{"compound": "Tl3TaS4", "space_group": "I-43m", "method": "r²SCAN+rVV10", "mean atomic volume [Å³ per atom]": 28.1, "lab value": "volume 28.20 Å³/atom (diffraction)"}
{"compound": "NdZnPO", "space_group": "R-3m, #166", "method": "r2SCAN", "heat of formation [eV per atom]": -2.03}
{"compound": "MoOsB4", "space_group": "P-6m2, #187", "method": "r2SCAN", "net magnetization [μB/atom]": 0.00}
{"compound": "SrYPd6", "space_group": "P4/mmm, #123", "method": "r2SCAN", "heat of formation [eV per atom]": -0.63}
{"compound": "Ni3Pd", "space_group": "Pmma", "system": "(001) surface", "method": "RPA, on RPBE's structures", "adsorption energy ΔE_ads of H at the random-phase approximation (RPA) level [eV]": -0.22}
{"compound": "LuAl23B48", "space_group": "R-3m", "method": "PBEsol", "bulk modulus K [GPa]": 189}
{"compound": "Ga2GeTe", "space_group": "P-4m2, #115", "method": "HSE06", "computed band gap [eV]": 0.95}
{"compound": "Yb2Si5N8", "space_group": "Pmn21, #31", "method": "r2SCAN", "heat of formation [eV per atom]": -1.35}
{"compound": "Hf3Pt3GaSn2", "space_group": "Imm2", "system": "(010) surface", "method": "r2SCAN", "vacuum work function [eV]": 4.50}
{"compound": "Dy3GaO6", "space_group": "Cmc21", "method": "HSE06", "remark": "4f levels left out", "computed direct gap E_g^dir [eV]": 5.47}
{"compound": "Al3VO6", "space_group": "Pna21", "method": "r2SCAN", "remark": "the magnetic order is undecided", "net magnetization [μB/atom]": 0.20}
{"compound": "Sc2Ru3Ga(111) surface", "space_group": "Cmmm, #65", "method": "r2SCAN", "surface energy [J/m^2]": 1.94}
{"compound": "Ba2Sc3Sn2O2", "space_group": "I4/mmm, #139", "method": "r2SCAN", "bulk modulus K [GPa]": 65}
{"compound": "Rb4W4O13(010) surface", "space_group": "Cmcm, #63", "method": "r2SCAN", "E_ad (intact H2, r2SCAN) [eV]": -0.06}
{"compound": "BaCu2O4", "space_group": "I41/a, #88", "method": "r2SCAN", "modulus of rigidity (G) [GPa]": 32, "modulus of elasticity in tension [GPa]": 87}
{"compound": "InGaO3", "space_group": "R-3, #148", "method": "HSE06", "computed direct gap E_g^dir [eV]": 3.58, "computed electronic band gap E_g with SOC included [eV]": 3.42, "lab value": "InGaO3 (β-Ga2O3 type, C2/m): band gap 3.3 eV (approximate)"}
{"compound": "Na3Li(C2O4)2", "space_group": "P1, #1", "method": "r2SCAN", "modulus of rigidity (G) [GPa]": 20, "modulus of elasticity in tension [GPa]": 50}
{"compound": "BiSbSiO5", "space_group": "P21", "method": "HSE06", "computed band gap [eV]": 4.68}
{"compound": "InAl2N3", "space_group": "P61", "method": "r2SCAN", "net magnetization [μB/atom]": 0.00}
{"compound": "La2AgCuO2Se2", "space_group": "Pccm, #49", "method": "HSE06", "net magnetization [μB/atom]": 0.00}
{"compound": "Sb2O3", "space_group": "Cmcm, #63", "method": "HSE06", "computed band gap [eV]": 3.78, "lab value": "Sb2O3 (phase not stated): band gap 4.2 eV"}
{"compound": "WSb2O8", "space_group": "Cmcm, #63", "method": "r²SCAN+rVV10", "net magnetization [μB/atom]": 0.00}
{"compound": "CoNi4Sb4Te", "space_group": "Cmcm, #63", "method": "r2SCAN", "largest local moment [μ_B]": 0.84, "volume magnetization μ_0M [T]": 0.00, "abs(P(E_F)) [%]": 0.00, "energetic preference for ferromagnetism over the lowest-lying alternative ordering [meV per magnetic atom]": -11}
{"compound": "ZnBeS2", "space_group": "I-42d", "method": "a search for surface states (r²SCAN)", "remark": "may differ on a face or cut of like energy", "computed energy range of the band gap covered by surface states [eV]": 0.06, "computed intrusion of filled surface bands into the bulk gap [eV]": 0.00, "computed band gap narrowing due to unoccupied surface states [eV]": 0.06}